First-principles data

The (10-14) surface of potassium dysprosium telluride (KDyTe2) (R-3m) was studied in HSE06, as a correction to r2SCAN (remark: 4f levels left out), where its E_vac − E_C (HSE06) equals 2.93 eV and its HSE06 ionisation potential (IP) for the lowest-energy facet equals 4.90 eV. Within HSE06, as a correction to r2SCAN, the (110) surface of BaZn2Si2O7 (Cmcm) (remark: about 1.3 eV less on a face of like energy) is found to have an E_vac − E_C (HSE06) of 2.68 eV and a HSE06 ionisation potential (IP) of 7.95 eV. Within HSE06, as a correction to r2SCAN, the (11-20) Sr7Hf(BO3)6 surface (R-3) (remark: about 1.2 eV more on a face of like energy) is found to have an E_vac − E_C (HSE06) of -0.74 eV and a HSE06 ionisation potential (IP) for the lowest-energy facet of 5.25 eV. The (110) surface of sinoite (Si2ON2) was studied in HSE06, as a correction to r2SCAN, where its E_vac − E_C (HSE06) equals 1.16 eV and its HSE06 ionisation potential (IP) for the lowest-energy facet equals 7.73 eV. Within HSE06, as a correction to r2SCAN, the (03-32) Sc2TeO6 surface (P321) (remark: about 0.4 eV more on a face of like energy) is found to have an E_vac − E_C (HSE06) of 3.32 eV and a HSE06 ionisation potential (IP) for the lowest-energy facet of 8.37 eV. the (01-12) Ba2SrTeO6 surface (R-3) was studied in HSE06, as a correction to r2SCAN (remark: from the mean of two faces 0.8 eV apart; about 1.3 eV less on a face of like energy), where its E_vac − E_C (HSE06) equals 0.19 eV and its HSE06 ionisation potential (IP) equals 5.57 eV. the (001) Ba3Er2O5Br2 surface (I4/mmm) was studied in HSE06, with the vacuum from r2SCAN (remark: 4f levels left out), where its E_vac − E_C (HSE06) equals 1.71 eV and its HSE06 ionisation potential (IP) for the lowest-energy facet equals 6.92 eV. the (011) La2OSe2 surface (P21/c) was studied in HSE06, as a correction to r2SCAN, where its E_vac − E_C (HSE06) equals 2.35 eV and its HSE06 ionisation potential (IP) for the lowest-energy facet equals 5.33 eV. Within HSE06, as a correction to r2SCAN, the (100) tetragonal YPO4 surface is found to have an E_vac − E_C (HSE06) of 0.96 eV and a HSE06 ionisation potential (IP) of 8.80 eV. Within HSE06, as a correction to r2SCAN, the (100) surface of InAlN2 (Pna21) is found to have an E_vac − E_C (HSE06) of 3.44 eV and a HSE06 ionisation potential (IP) for the lowest-energy facet of 6.25 eV. The (110) surface of clinopyroxene MgGeO3 (C2/c) was studied in HSE06, as a correction to r2SCAN, where its E_vac − E_C (HSE06) equals 3.59 eV and its HSE06 ionisation potential (IP) equals 8.18 eV. the (010) Ba(ClO3)2 surface (Fdd2) was studied in HSE06, as a correction to r2SCAN, where its E_vac − E_C (HSE06) equals 1.02 eV and its HSE06 ionisation potential (IP) for the lowest-energy facet equals 8.29 eV. Measurements on the (10-10) surface of GaN (P63mc) find an electron affinity of 4.06 eV ((10-10) face, scanning tunnelling spectroscopy in vacuum). Measurements on GaN (P63mc) find an ionisation energy of 7.5 eV (p-type; sum of electron affinity and band gap). Within HSE06, as a correction to r2SCAN, the (10-10) alpha-GaN surface is found to have an E_vac − E_C (HSE06) of 3.18 eV and a HSE06 ionisation potential (IP) for the lowest-energy facet of 6.39 eV. the (110) Ba(IO3)2 surface (C2/c) was studied in HSE06, as a correction to r2SCAN (remark: about 0.7 eV more on a face of like energy), where its E_vac − E_C (HSE06) equals 2.01 eV and its HSE06 ionisation potential (IP) for the lowest-energy facet equals 7.11 eV. In experiments on MgO (Fm-3m), the electron affinity is 1 eV and the ionisation energy is 6.7 eV (MIES). Within HSE06, as a correction to r2SCAN, the (110) surface of magnesium oxide (MgO) (F-43m) is found to have an E_vac − E_C (HSE06) of 1.73 eV and a HSE06 ionisation potential (IP) for the lowest-energy facet of 7.00 eV. Within HSE06, as a correction to r2SCAN, the (001) Hf2ZrGeO8 surface (I-42m) is found to have an E_vac − E_C (HSE06) of 2.72 eV and a HSE06 ionisation potential (IP) of 8.76 eV. the (001) Hf3GeO8 surface (I-42m) was studied in HSE06, as a correction to r2SCAN, where its E_vac − E_C (HSE06) equals 2.45 eV and its HSE06 ionisation potential (IP) equals 8.83 eV. the (210) orthorhombic La2TiO5 surface was studied in HSE06, as a correction to r2SCAN, where its E_vac − E_C (HSE06) equals 1.48 eV and its HSE06 ionisation potential (IP) equals 6.68 eV. Within HSE06, as a correction to r2SCAN, the (001) surface of thallium cadmium bromide (TlCdBr3) (Pnma) is found to have an E_vac − E_C (HSE06) of 3.06 eV and a HSE06 ionisation potential (IP) for the lowest-energy facet of 6.71 eV. Within HSE06, as a correction to r2SCAN, the (10-10) surface of InAlO3 (P63/mmc) is found to have an E_vac − E_C (HSE06) of 2.86 eV and a HSE06 ionisation potential (IP) of 6.96 eV. Within HSE06, as a correction to r2SCAN, the (101) zircon-type TaBO4 surface is found to have an E_vac − E_C (HSE06) of 2.95 eV and a HSE06 ionisation potential (IP) of 8.21 eV. Within HSE06, with the vacuum from r2SCAN, the (001) Sr3Er2O5Cl2 surface (I4/mmm) (remark: 4f levels left out) is found to have an E_vac − E_C (HSE06) of 2.04 eV and a HSE06 ionisation potential (IP) for the lowest-energy facet of 6.90 eV. Within HSE06, as a correction to r2SCAN, the (110) surface of TaNbO2N2 (C2/m) is found to have an E_vac − E_C (HSE06) of 4.45 eV and a HSE06 ionisation potential (IP) of 7.50 eV. Within HSE06, as a correction to r2SCAN, the (110) BeAl2SiN4 surface (I-42m) (remark: from the mean of two faces 1.2 eV apart) is found to have an E_vac − E_C (HSE06) of 2.49 eV and a HSE06 ionisation potential (IP) for the lowest-energy facet of 7.18 eV. Within HSE06, as a correction to r2SCAN, the (11-1) Hg2OF2 surface (C2/m) (remark: a learned potential puts a cut that couldn't be used 0.08 J/m² lower) is found to have an E_vac − E_C (HSE06) of 5.09 eV and a HSE06 ionisation potential (IP) for the lowest-energy facet of 7.04 eV. Within HSE06, as a correction to r2SCAN, the (110) CdZnSi2As4 surface (I-4) is found to have an E_vac − E_C (HSE06) of 3.71 eV and a HSE06 ionisation potential (IP) for the lowest-energy facet of 5.41 eV. Within HSE06, as a correction to r2SCAN, the (001) surface of calcium samarium molybdenum oxide (CaSm2Mo4O16) (C2/c) (remark: the crystal distorts in a learned potential; 4f levels left out) is found to have an E_vac − E_C (HSE06) of 3.23 eV and a HSE06 ionisation potential (IP) for the lowest-energy facet of 8.18 eV. The (21-34) surface of yttrium scandium oxide (Y3ScO6) (R-3) was studied in HSE06, as a correction to r2SCAN (remark: about 0.3 eV less on a face of like energy), where its E_vac − E_C (HSE06) equals 0.02 eV and its HSE06 ionisation potential (IP) equals 6.24 eV. Within HSE06, with the vacuum from r2SCAN, the (001) surface of Ra3Er2O5Cl2 (I4/mmm) (remark: 4f levels left out) is found to have an E_vac − E_C (HSE06) of 0.98 eV and a HSE06 ionisation potential (IP) for the lowest-energy facet of 6.24 eV. Within HSE06, as a correction to r2SCAN, the (110) surface of thallium lanthanum oxide (TlLa3O6) (Cmc21) is found to have an E_vac − E_C (HSE06) of 2.52 eV and a HSE06 ionisation potential (IP) for the lowest-energy facet of 5.86 eV. Within HSE06, as a correction to r2SCAN, the (110) LiInSi2O6 surface (C2/c) is found to have an E_vac − E_C (HSE06) of 2.98 eV and a HSE06 ionisation potential (IP) for the lowest-energy facet of 8.66 eV. Within HSE06, as a correction to r2SCAN, the (0001) ilmenite NaSbO3 surface (R-3) is found to have an E_vac − E_C (HSE06) of 1.78 eV and a HSE06 ionisation potential (IP) for the lowest-energy facet of 6.54 eV.